At the DFT (PBEsol) level, Ba₂ClSb (R3̄m) shows a K0 of 23 GPa.

At the hybrid DFT (HSE06) level, FeIr₇ (Fm3̄m) (remark: not the ground state) shows a K0 of 359 GPa.

According to DFT (PBEsol), CsGaHN (P3m1) has a K0 of 64 GPa.

At the PET-MAD-S 1.6 (machine-learned potential) level, HfPd2Zn (P63/mmc) shows a K0 of 151 GPa.

According to DFT (PBEsol), CaC2-II (C2/c) has a K0 of 55 GPa. In the lab, CaC2 (CaC2-I, tetragonal, I4/mmm) shows a bulk modulus of 62 GPa (powder, in situ high-pressure XRD).

At the EAM (force field) level, Ti3WAl4 (C2/m) shows a K0 of 96 GPa.

At the DFT (r2SCAN) level, Mn2FeCo3Si6 (C2/m) shows a K0 of 257 GPa.

At the HISS level, CuSr₂ (Pnnm) shows a K0 of 17 GPa.